Computed values

Compound, Space group, System, Functional, Remark, Result, measured
PdIr, "P4/mmm, #123", -, PET-OMat-S (machine-learned potential), -, cell volume per atom 14.8 A^3/atom, -
wurtzite MgTe, P63mc, "(11-20) surface, 16.0 Å film", HSE06@PBE, -, calculated bandgap energy 3.39 eV, "bulk MgTe (β, wurtzite, P63mc): band gap 3.49 eV (direct)"
SnZnO2, "Cm, #8", -, SevenNet-l3i5+D3(BJ) (machine-learned potential), -, maximum zone-centre phonon frequency ω_max of the modelled cell 528.7 1/cm, -
AgScP2S6, "P-31c, #163", "two-dimensional structure, 2L", DFT (r2SCAN), -, effective mass of electrons 2.86 m_0, -
ordered Ba0.1Sr0.1Ca0.8, "P4/m, #83", -, DFT-PBE, "doubtful: the average over energy may be far from the value at the Fermi level itself, and can even change the other way", density of states N(E) averaged over approximately EF ± 0.4 eV 1.273 states/eV per atom, -
CuLiHBr, "R3m, #160", -, HSE03, -, calculated lowest direct band-gap energy E_dir 3.579 eV, -
HfZrO4, P-421m, "neutral Zr vacancy, 24-atom cell", DFT-PBEsol, -, average nearest-neighbor outward relaxation at the defect site 0.373 Å; maximum host-atom displacement Δr_max 0.901 Å, -
1T-VTe2, P-3m1, "sheet, 1 layer", optB86b-vdW, doubtful: it includes the strain energy of another functional's geometry, heat of formation -0.20 eV/atom, -
zirconium cobalt hydride (ZrCoH3), "Cmcm, #63", "(010) face, 5.1 Å thick", DFT-PBEsol, -, electron work function 4.89 eV, -
Ga3AlSr, "I-4m2, #119", -, PET-OMat-S (machine-learned potential), -, compression modulus 50 GPa, -
ordered Sn1.5Si3.5C, "Cm, #8", -, DFT-PBEsol, -, density of states N(E) averaged over approximately EF ± 0.4 eV 0.245 states/eV per atom, -
GST124 (GeSb2Te4), "R-3m, #166", "Bi_Ge center, 1 out of 4", DFT-PBE, -, density of states N(E) averaged over approximately EF ± 0.4 eV 0.462 states/eV per atom, -
ordered Mg0.5Zn0.5O(11-20) surface, "R-3m, #166", 4.5 Å thick, DFT (LDA), -, calculated bandgap energy 0.29 eV, "Mg0.5Zn0.5O (alloy, P63mc): band gap 4.5 eV (film)"
Al6MoTi(010) surface, "C2/m, #12", 9.5 Å thick, r2SCAN+D3(BJ)-ATM, -, density of states N(E) averaged over approximately EF ± 0.2 eV 0.485 states/eV per atom, -
β-molybdenum digermanide, "I4/mmm, #139", -, PET-OMat-S (machine-learned potential), -, heat of formation -0.13 eV/atom, -
Sn2CdAu, -, "(10-10)-oriented slab, ~12 Å thick, indexed on the ordered crystal's axes", DFT (LDA), -, density of states N(E) averaged over approximately EF ± 0.2 eV 0.391 states/eV per atom, -
ScAl3N4, Pm-3m, -, HSE03, -, calculated bandgap energy 3.20 eV, -
cobalt digermanide (CoGe2), "P-3m1, #164", "(10-10) face, 5.3 Å thick", DFT-PBE, -, surface energy 0.37 J m-2, -
ordered Hf0.5Zr0.5Si(100) surface, "P2_1/m, #11", 10.6 Å thick, MACE-MPA-0 (machine-learned potential), -, surface energy 1.90 J m-2, -
Sn2SiGe3, Cm, "(010) surface, 4.2 Å film, hydrogen-capped", DFT-PBEsol, -, valence band maximum below the vacuum level 4.91 eV, -
calcium fluoride (CaF2), "Fm-3m, #225", "(111) face, 15.7 Å thick", DFT-PBEsol, -, mean nearest-neighbour distance 2.342 Å; slab thickness d between the centres of the outermost atoms 14.11 Å; shortest nearest-neighbor distance 2.333 Å, -
lithium cuprate (Li2CuO2), "Immm, #71", "(010) face, 3.7 Å thick", DFT (r2SCAN), -, valence band maximum below the vacuum level 3.52 eV, -
NbW2Mo2C5, P3m1, "neutral C vacancy (next to 6 Mo), 40-atom cell", DFT-PBEsol, -, density of states N(E) averaged over approximately EF ± 0.4 eV 0.332 states/eV per atom, -
Ba2PCl(11-20) surface, "R-3m, #166", 4.6 Å thick, DFT-PBE, -, valence band maximum below the vacuum level 2.99 eV, -
ruthenium(III) oxide (Ru2O3), "C2/c, #15", -, GFN1-xTB (tight binding), -, arithmetic mean of the Voigt and Reuss shear moduli 59.50 GPa; isotropic Young's modulus in the Voigt–Reuss–Hill (VRH) scheme 158.3 GPa, -
sodium chloride (NaCl), -, "(001)-oriented slab, ~14 Å thick", HSE06@PBE, -, calculated lowest direct band-gap energy E_dir 6.361 eV, -
NbOSe, "P6_3mc, #186", "two-dimensional structure, 2L", DFT (LDA), -, cleaving energy 0.15 J m-2, -
GaMo4S8(001) surface, "F-43m, #216", 9.7 Å thick, DFT-PBEsol, -, surface energy 0.53 J m-2, -
HfZrN2, C2/m, "(010) surface, 6.5 Å film", PW91, -, density of states N(E) averaged over approximately EF ± 0.2 eV 0.439 states/eV per atom, -
L10 PdAu, P4/mmm, -, DFT-PBE, -, Debye temperature derived from elastic moduli 218.1 K, -
Zn6SSe5(010) surface, "Cm, #8", 6.0 Å thick, PET-OMAD-S (machine-learned potential), -, surface energy 0.43 J m-2, -
AlFe2Mn, "R-3m, #166", "neutral Vac_Al center, 32 atoms per supercell", DFT (LDA), doubtful, net spin magnetization integrated over the cell 0.003 Bohr magnetons; largest single-site spin moment (m_max) 1.965 Bohr magnetons, -